Simulation summary

Experiment gives Al5Mo (P321) a volume of 15.45 Å³/atom (diffraction). EAM (force field) predicts that Al5Mo (space group P321) has a cell volume per atom of 17 Å³ per atom.

MACE-MPA-0 (machine-learned potential) gives Au3Ti (space group Pmmn) a cell volume per atom of 17 Å³ per atom.

r²SCAN+D3(BJ) predicts that TeSe3O8 (space group Pm) (+2% uniaxial strain along [010]) has a cell volume per atom of 14 Å³ per atom.

TM gives Ba3AsClBr2 (space group P4/mmm) a cell volume per atom of 39 Å³ per atom.